We ran PET-OMAD-S (machine-learned potential) on C1 N1 Ti1 W1 in Pmn2<sub>1</sub> (remark: without LO-TO splitting) and found that its highest phonon wavenumber at q = 0 (without LO–TO splitting) is 731 cm⁻¹.
When Na2ZnSnCl6 in R3 is calculated with r2SCAN (remark: without LO-TO splitting), the highest phonon wavenumber at q = 0 (without LO–TO splitting) is 264 cm⁻¹.
When A7 Sb (+2.25% shear strain between [1-100] and [0001]) is calculated with PBEsol (remark: without LO-TO splitting), the highest phonon wavenumber at q = 0 (without LO–TO splitting) is 140 cm⁻¹. Experimentally, unstrained Sb (rhombohedral beta-phase (grey arsenic type), R-3m) has a highest zone-centre phonon of 149.2 cm⁻¹ (Raman spectroscopy).
When O6 Sb1 Sc1 Sr2 in I4/m (+0.8% biaxial strain in the (110) plane) is calculated with PBEsol (remark: without LO-TO splitting), the highest phonon wavenumber at q = 0 (without LO–TO splitting) is 754 cm⁻¹.
We ran r2SCAN on Ba1 F6 Si1 in Fm-3m (+1.5% biaxial strain in the (001) plane) (remark: without LO-TO splitting) and found that its highest phonon wavenumber at q = 0 (without LO–TO splitting) is 708 cm⁻¹.
We ran r2SCAN+rVV10 on Mo3 S2 Se4 in P-3m1 (remark: without LO-TO splitting) and found that its highest phonon wavenumber at q = 0 (without LO–TO splitting) is 394 cm⁻¹.
We ran r2SCAN on Ge8 Si1 Sn3 in P3m1 (remark: without LO-TO splitting) and found that its highest phonon wavenumber at q = 0 (without LO–TO splitting) is 371 cm⁻¹.
We ran PBEsol on ScNaSe2 in R3m (on the lattice of ScAgSe2) (remark: without LO-TO splitting) and found that its highest phonon wavenumber at q = 0 (without LO–TO splitting) is 325 cm⁻¹.